DFT results

Task: estimate the DFT (r2SCAN) result for Li3Hf3N5 in R3m.
Answer: cell volume per atom 11.1 A^3/atom

Q: What does DFT (PBE) give for PrAsOS2 in P21/c?
A: The ΔE$_f$ is -1.59 eV per atom.

Q: What does G0W0@r2SCAN give for KNa2VO4 in I-42m (start: r²SCAN)?
A: The lowest direct QP gap from one-shot GW starting from r2SCAN is 6.87 eV and the offset of the smallest direct gap above the band gap in G0W0 starting from r2SCAN is 0.00 eV.

Task: estimate the DFT (r2SCAN) result for BaPaOF$_5$ in C2.
Answer: ΔE$_f$ -4.08 eV per atom

Q: What does r2SCAN+rVV10 give for TlCdI3 in Pnma?
A: The cell volume per atom is 36.0 A^3/atom.

Task: estimate the DFT (r2SCAN) result for RbBa3O3 in I4/mmm.
Answer: magnetic moment 0.00 μB per atom

Q: What does DFT (r2SCAN) give for Ta2NiSi2 in P4/mbm?
A: The cell volume per atom is 14.2 A^3/atom.

Q: What does DFT (r2SCAN) give for KZnSb$_5$O$_{12}$ in R$\bar{3}$m?
A: The magnetic moment is 0.00 μB per atom.

Task: estimate the r2SCAN+U result for Ti$_2$O$_2$F in C2/c.
Answer: current spin polarization along the optimal direction 0.0 %, maximum altermagnetic spin splitting 0.00 eV, avg. altermagnetic splitting ΔE$_{avg}$ 0.000 eV and altermagnetic (AM) stabilisation energy ΔE = min(E$_{non}$-AM) − min(E$_{AM}$) -50.9 meV per magnetic atom

Task: estimate the HSE06 with spin-orbit coupling result for ZnS in Pmn2$_1$.
Answer: minimum direct gap minus fundamental gap from HSE06 with spin-orbit coupling 0.00 eV and SOC-induced band gap narrowing (HSE06) 0.02 eV

Task: estimate the DFT (r2SCAN) result for Ti$_5$InC$_4$ in R$\bar{3}$m.
Answer: density 5.53 g/cm3, energy above the convex hull of competing phases 14 meV per atom, E$_{coh}$ per atom 6.54 eV per atom and electronic density of states at the Fermi level N(E$_F$) 0.22 per eV per atom

Q: What does DFT (r2SCAN) give for elpasolite Cs$_2$KScCl$_6$ in Fm$\bar{3}$m?
A: The magnetic moment is 0.00 μB per atom.

Q: What does DFT (r2SCAN) give for Ti$_2$Ni$_3$Be in P6$_3$/mmc?
A: The ΔE$_f$ is -0.41 eV per atom.

Task: estimate the r2SCAN linear response, mean field result for VTcCl4F2 in C2/m (transition: Curie).
Answer: mean-field Curie temperature from linear-response theory 584 K

Task: estimate the DFT (r2SCAN) result for MgCr$_4$VS$_8$ in P2/m.
Answer: ΔE$_f$ -1.18 eV per atom

Q: What does DFT (PBE) give for Nd$_2$Zn$_6$Ge$_3$ in P$\bar{6}$2m?
A: The cell volume per atom is 19.0 A^3/atom.
In the lab, it shows a volume of 18.75 Å³/atom (diffraction).